Calculated properties

PBE run on Ag2CuSn [I-4m2] finished: E_f = 0.06 eV/atom
PBEsol run on ZrVC2 [P4/mmm] finished: E_f = -0.51 eV/atom
r²SCAN run on YGa2 [P6/mmm] finished: E_f = -0.79 eV/atom; vs experiment: formation enthalpy = -204 kJ/mol, or -0.706 eV per atom (give or take 0.024, by direct synthesis calorimetry)
PBEsol run on A15 V3Au [Pm-3n] finished: E_f = -0.09 eV/atom
r²SCAN run on Zr2NbCN2 [P-3m1] finished: E_f = -1.40 eV/atom
LDA run on Cd2ZnSe3 [I-4m2] finished: E_f = -0.57 eV/atom
PBEsol run on RhCuAg2 [P4/mmm] finished: E_f = 0.22 eV/atom
rev-vdW-DF2 run on In2SeS [R3m] finished: E_f = -0.54 eV/atom
PBEsol run on NbWCN [P3m1] finished: E_f = -0.51 eV/atom
rev-vdW-DF2 run on Nb3W3Al2 [R32] (remark: doubtful: it includes the strain energy of another functional's geometry) finished: E_f = -0.07 eV/atom
PBEsol run on HfZrNi4Si4 [Cmmm] finished: E_f = -0.87 eV/atom
PET-OMAD-S (machine-learned potential) run on Pb2ZnTe3 [P-3m1] finished: E_f = -0.28 eV/atom
PBEsol run on TaW [P4/nmm] finished: E_f = -0.08 eV/atom
SevenNet-0 (machine-learned potential) run on K2O6BrCl [R3m] finished: E_f = -0.74 eV/atom
PW91 run on ScGaAlN3 [P3m1] (remark: doubtful: it includes the strain energy of another functional's geometry) finished: E_f = -1.01 eV/atom
LDA run on HgMgS2 [R3m] finished: E_f = -0.87 eV/atom